Calculated properties

We ran DFT (PBEsol) on ordered In0.625Ga0.25Sc0.125N [P3m1, No. 156] and found that its electron effective mass is 0.08 mₑ. When Sr2IrPt3In4 [P-4m2, No. 115] is calculated with mBEEF, the near-Fermi-level density of states (DOS, window half-width ≈ 0.2 eV) is 0.459 states/eV per atom. We ran PBEsol+D3(BJ) on AuGaCl4 [P-1, No. 2] (remark: doubtful) and found that its directionally averaged hole effective mass (harmonic mean) is 4.043 mₑ. We ran HSE06+D3(BJ) on Pt5PdS12 [C2/m, No. 12] and found that its electron effective mass is 0.34 mₑ. We ran DFT-LDA on stannous selenide (SnSe) [P6_3mc, No. 186] and found that its V/N is 26.8 Å³ per atom. In the lab, SnSe (Fm-3m) shows a volume of 27.27 Å³/atom (diffraction). When ScFe2Ga4 [I4/mmm, No. 139] (at 4 GPa) is calculated with r2SCAN meta-GGA, the magnetic moment per atom is 0.64 μB per atom. When infinite-layer SrCuO2 [P4/mmm] (-1.2% biaxial strain in the (100) plane) is calculated with r2SCAN meta-GGA, the V/N is 12.9 Å³ per atom. When CdZn2HgSe3Te [Cm] (Cm order with 50% unlike pairs) is calculated with vdW-DF-C09 (remark: doubtful: it includes the strain energy of another functional's geometry), the E_rel (reference: Cm ordering, 67% unlike pairs) is 6.325 meV atom⁻¹. When RhSi2 [Fm-3m] is calculated with RPA@r2SCAN, the formation energy is -0.40 eV per atom. When Sc3InO6 [R3, No. 146] is calculated with r2SCAN meta-GGA, the median photon energy hν for optical transitions is 8.359 eV. We ran HSE06 hybrid DFT on Si2CSn [Pmm2] (at 3 GPa) and found that its computed VBM–CBM gap is 0.00 eV. We ran r2SCAN meta-GGA on Ge2SnS2Te [P-3m1] (remark: doubtful: the gap is so narrow that the bands may be crossed or inverted) and found that its computed VBM–CBM gap is 0.05 eV. When TaV7 [I4/mmm, No. 139] is calculated with r2SCAN meta-GGA, the near-Fermi-level density of states (DOS, window half-width ≈ 0.2 eV) is 1.655 states/eV per atom. When MgVBr6 [R-3, No. 148] (-1.5% biaxial strain in the (0001) plane) is calculated with MACE-MPA-0 (machine-learned potential), the E(ε) − E(0) is 1.305 meV atom⁻¹ and the half-trace of the in-plane stress tensor (compression negative) is -0.521 GPa. When AgLuTe2 [R-3m, No. 166] is calculated with r2SCAN meta-GGA, the V/N is 28.4 Å³ per atom. We ran HSE06 hybrid DFT on Rb2Li2RhO4 [C2/m] and found that its maximum local spin moment is 0.622 Bohr magnetons. We ran DFT (PBEsol) on ZrFe2Sn [Fm-3m, No. 225] and found that its bulk modulus B is 190 GPa. When KLiTlP [R3m, No. 160] is calculated with DFT (PBEsol), the formation energy is -0.36 eV per atom. When PbHgSeTe [P3m1, No. 156] is calculated with PET-OMAD-S (machine-learned potential) (remark: without LO-TO splitting), the highest phonon wavenumber at q = 0 (without LO–TO splitting) is 144 cm⁻¹. When MgInSnPb [P4mm, No. 99] is calculated with TM, the formation energy is -0.07 eV per atom. When YCu2AlGa [I4mm] is calculated with DFT-LDA, the near-Fermi-level density of states (DOS, window half-width ≈ 0.2 eV) is 0.521 states/eV per atom. When normal spinel magnesium aluminium oxide (-1.5% biaxial strain in the (110) plane, other dimensions held) is calculated with r2SCANh, the computed VBM–CBM gap is 7.35 eV. When La3Pd4Cu4 [Immm, No. 71] is calculated with OFR2, the V/N is 19.0 Å³ per atom. When RbAgC2N2 [R-3m, No. 166] is calculated with DFT (PBEsol), the lowest ω_opt(Γ) (< 0 if imaginary) is 43.67 cm⁻¹, the onset energy of strong light absorption (abs. coeff. 10/μm) is 3.853 eV, the R(589 nm) is 6.326 %, the index of refraction at 589 nm is 1.672, the optical extinction coefficient at a wavelength of 589 nm is 0.000 and the index of refraction at 193 nm is 2.018. When rock-salt InP [Fm-3m] (-0.5% biaxial strain in the (001) plane) is calculated with r2SCAN meta-GGA, the crystallographic density D_x is 5.873 g/cm³, the average distance from each atom to its closest neighbor is 2.734 Å, the distance from phosphorus to the closest atom in its first coordination shell is 2.734 Å, the maximum distance from P to its first-shell neighbors is 2.757 Å and the strain perpendicular to the (001) plane is 0.309 %. Experimentally, unstrained InP (cubic, F-43m) has a density of 4.79 g/cm³. When Mn4CoIr7Al4 [P-43m, No. 215] is calculated with PBEsol+DMFT, the computed VBM–CBM gap is 0.00 eV. When Ta3RhFe2Al3 [P-62m, No. 189] is calculated with HSE06 hybrid DFT, the lowest ω_opt(Γ) (< 0 if imaginary) is 75.01 cm⁻¹. We ran DFT (PBEsol) on ordered Zr0.5Ti0.5O2 [I4_1md, No. 109] (at 9 GPa) and found that its directionally averaged hole effective mass (harmonic mean) is 1.921 mₑ. We ran HSE06 hybrid DFT on CuAg4Zn4 [I4/mmm, No. 139] and found that its V/N is 15.7 Å³ per atom. We ran HSE06 hybrid DFT on SrCaMgPAs [Cmc2_1, No. 36] (+2.4% biaxial strain in the (100) plane) and found that its computed VBM–CBM gap is 1.96 eV. We ran DFT (PBEsol) on FeAl5 [P-62m] (spins alternating (10-10) planes) and found that its V/N is 14.2 Å³ per atom. We ran M08-SO on Cs2KInH4 [Cm, No. 8] and found that its computed E_g^dir is 3.521 eV.